Computed values

With rev-vdW-DF2, we obtain for AlLiO2 [No. 99] a volume per atom of 12.9 A^3/atom. As measured, AlLiO2 (P41212) has a volume of 10.43 Å³/atom (345 K, diffraction).
Calculations on Al8YCs [No. 12] with LDA yield a volume per atom of 21.3 A^3/atom.
With r2SCAN, we obtain for BiLiF6 [No. 148] a volume per atom of 13.3 A^3/atom. In the lab, it shows a volume of 13.55 Å³/atom (diffraction).
With PBE+U, we obtain for FeRb3F5 [No. 127] a volume per atom of 21.0 A^3/atom.
With PET-OMat-S (machine-learned potential), we obtain for TaLaBa2O6 [No. 148] (+1% (0001) biaxial strain) a volume per atom of 16.8 A^3/atom.
With r2SCAN, we obtain for cubic FeLaO3 [No. 221] (pressurized to 5 GPa) (remark: doubtful) a volume per atom of 11.4 A^3/atom. Measurements on FeLaO3 (Pnma) at ambient pressure find a volume of 12.10 Å³/atom (50 K, diffraction).
With PBEsol, we obtain for Al2GaIn3P6 [No. 156] a volume per atom of 22.8 A^3/atom.
With LDA, we obtain for ZrHfSiGeO8 [No. 119] a volume per atom of 11.0 A^3/atom.